Computed values

Q: What does PET-OMAD-S (machine-learned potential) give for trigonal CGeSi2 in P3m1 (biaxially strained by -1.5% in the (0001) plane)?
A: The energy relative to the unstrained structure is 3.307 meV/atom and the avg. in-plane stress (+ = tension) is -2.445 GPa.

Task: estimate the PET-MAD-S 1.6 (machine-learned potential) result for rhombohedral Ag2AuCuIn in R3m.
Answer: lowest zone-center optical phonon frequency (negative if imaginary) 43.31 cm-1

Q: What does EAM (force field) give for CoPt2Ni in Pmmm (-1.5% biaxial strain in the (001) plane)?
A: The volume per atom is 12.6 Å³/atom.

Q: What does DFT (PBEsol) give for CdPbO3 in Pm-3m (remark: doubtful)?
A: The electronic density of states near the Fermi level (within about 0.2 eV) is 0.132 states/eV per atom.

Q: What does DFT (PBEsol) give for orthorhombic silicon(IV) oxide (SiO2) in Ima2 (biaxially strained by +0.75% in the (100) plane) (remark: doubtful)?
A: The mh* (harmonic average over directions) is 4.421 m_e.

Q: What does DFT-LDA give for tetragonal AgCo4Cu3 in I4/mmm (uniaxial [001] strain of +2.4%)?
A: The net magnetization is 0.90 μB per atom.

Task: estimate the HSE06 hybrid DFT result for cubic HgLiP in F-43m (biaxially strained by +2% in the (111) plane) (remark: doubtful: the gap is so narrow that the bands may be crossed or inverted).
Answer: computed band gap Eg 0.10 eV

Q: What does PET-OMAD-S (machine-learned potential) give for trigonal AlAs6Ga5 in P3m1 (biaxially strained by -1.2% in the (0001) plane)?
A: The energy relative to the unstrained structure is 3.048 meV/atom and the avg. in-plane stress (+ = tension) is -1.823 GPa.

Task: estimate the DFT (PBE) result for 33R-carborundum ([1-100] axis strained by +1%, remaining dimensions unchanged).
Answer: computed band gap Eg 1.94 eV
Experimentally, unstrained SiC (33R, R3m) has a band gap of 3.0 eV.

Task: estimate the r2SCAN meta-GGA result for monoclinic IrNi3Si4 in Cc.
Answer: lattice constant a 6.526 Å, unit-cell parameter b 10.59 Å, unit-cell edge length c 6.678 Å, density ρ 7.923 g/cm^3, average distance from each atom to its closest neighbor 2.300 Å and β (conventional cell) 119.2 °

Task: estimate the PBE+U result for monoclinic Cu3La2O6Y in C2/m (remark: doubtful).
Answer: mh* (harmonic average over directions) 3.972 m_e

Task: estimate the DFT (PBEsol) result for tetragonal Co6FeMn in P4/mmm (biaxially strained by +1.6% in the (110) plane) (remark: doubtful).
Answer: electronic density of states near the Fermi level (within about 0.2 eV) 1.223 states/eV per atom, degree of spin polarisation around EF -56.31 %, maximum site-projected spin moment 2.594 μ_B, energy relative to the unstrained structure 7.311 meV/atom and avg. in-plane stress (+ = tension) 6.881 GPa

Task: estimate the DFT (PBEsol) result for SiGe5N8 in Pm (+1.6% biaxial strain in the (001) plane).
Answer: mh* (harmonic average over directions) 1.570 m_e

Q: What does r2SCAN+D3(BJ) give for GaAl2B3N6 in P-6m2 (remark: doubtful)?
A: The formation enthalpy is -0.35 eV/atom.

Q: What does GFN1-xTB (tight binding) give for rhombohedral boron nitride?
A: The shear modulus (VRH average) is 78.86 GPa, the Hill-averaged Young's modulus is 195.7 GPa, the elastic stiffness constant C11 is 838.7 GPa, the elastic stiffness constant C12 is 238.8 GPa, the elastic stiffness constant C13 is 1.21 GPa and the elastic stiffness constant C33 is 10.47 GPa.
In the lab, BN (cubic, F-43m) shows a shear modulus of 405 GPa (polycrystal, 298 K). In the lab, BN (α, P63/mmc) shows a Young's modulus of 84.83 GPa (ceramic, 298 K, hot-pressed, parallel to pressing direction).

Q: What does DFT (PBE) give for trigonal Hg2Mg3Te6Zn in P3m1?
A: The mh* (harmonic average over directions) is 0.203 m_e.

Task: estimate the GLLB-SC result for monoclinic GeO8TiZr2 in Cm (biaxially strained by -1.2% in the (010) plane).
Answer: computed smallest direct gap 5.452 eV

Task: estimate the DFT (PBEsol) result for hexagonal Co6Ge6Ti in P6/mmm (biaxially strained by -1% in the (11-20) plane).
Answer: volume per atom 12.4 Å³/atom

Q: What does TPSS give for monoclinic Fe7Ni3Pt4 in Pm (remark: doubtful: it includes the strain energy of another functional's geometry)?
A: The formation enthalpy is -0.15 eV/atom.

Task: estimate the SCAN result for a sheet of BiAsSe2Te (remark: doubtful).
Answer: E_vac − E_CBM 4.96 eV

Q: What does PET-OMat-S (machine-learned potential) give for B2 PdMn in Pm-3m (remark: not the ground state)?
A: The volume per atom is 15.2 Å³/atom.
In the lab, it shows a volume of 15.63 Å³/atom (diffraction).

Q: What does DFT (PBE) give for MnP-type NiSi in Pnma (-1.2% uniaxial strain along [001])?
A: The lattice constant a is 5.177 Å, the unit-cell parameter b is 3.390 Å, the unit-cell edge length c is 5.551 Å, the density ρ is 5.918 g/cm^3, the average distance from each atom to its closest neighbor is 2.285 Å and the shortest Ni–X distance (X in the first shell) is 2.285 Å.
When NiSi (Pnma) is measured, a = 5.186, b = 3.331, c = 5.625 Å (powder X-ray diffraction, on the paper's own axes). When unstrained NiSi (orthorhombic, Pnma) is measured, the density is 5.97 g/cm³ (calculated from X-ray lattice constants).

Task: estimate the r2SCAN meta-GGA result for trigonal AlN3ScY in P3m1.
Answer: computed band gap Eg 0.73 eV

Task: estimate the r2SCAN meta-GGA result for AlGa2As3 in I-4m2 (on the lattice of AlGa2P3).
Answer: computed band gap Eg 1.57 eV